DFT results

[PET-OMAD-S (machine-learned potential)] In4Ga3Sb2As5 (space group R3m): V/N = 28 Å3/atom
[optB88-vdW] tetragonal calcium tungstate: V/N = 13 Å3/atom; vs lab value: volume 13.03 Å³/atom (diffraction)
[GFN1-xTB (tight binding)] monoclinic ordered In0.5Ga0.25Al0.25P (space group Pm), uniaxially strained by -1% along [010]: V/N = 24 Å3/atom
[PET-OMAD-S (machine-learned potential)] tetragonal palladium oxide (space group P42/mmc): V/N = 12 Å3/atom; vs lab value: volume 12.23 Å³/atom (diffraction)
[PBEsol] RbSbO2 (space group C2/c): V/N = 21 Å3/atom
[LDA] half-Heusler PtTiGe: V/N = 17 Å3/atom
[GFN1-xTB (tight binding)] rhombohedral Ge3Sn6C (space group R3m): V/N = 26 Å3/atom
[r2SCAN] orthorhombic boron sulfide (space group Cmc21): V/N = 14 Å3/atom; vs lab value: B2S3 (P21/c): volume 20.04 Å³/atom (diffraction)
[PBEsol] Ga2Al2N3As (space group Cmm2): V/N = 13 Å3/atom
[r2SCAN+SOC] tetragonal rubidium thallium chloride (Rb3TlCl4) (space group I4/mmm), ε_biax = +1.5% in the (100) plane: V/N = 36 Å3/atom
[r2SCAN+D3(BJ)] monoclinic sulfur mononitride (space group P21/c), at 1.5 gigapascals: V/N = 15 Å3/atom
[HSE06+D3(BJ)] MgTe (space group R-3m), +1% biaxial strain in the (0001) plane: V/N = 31 Å3/atom; vs lab value: unstrained MgTe (P63mc): volume 33.00 Å³/atom (diffraction)
[HSE06] monoclinic cesium potassium thallium chloride (CsK2TlCl4) (space group P2/m): V/N = 35 Å3/atom
[r2SCAN+rVV10] tetragonal mercury telluride (space group P42/mnm): V/N = 37 Å3/atom; vs lab value: HgTe (F-43m): volume 34.01 Å³/atom (diffraction)
[PBEsol] IrNi2Ag (space group R-3m): V/N = 13 Å3/atom
[PBEsol] cubic Zn2SiS4 (space group Fd-3m): V/N = 17 Å3/atom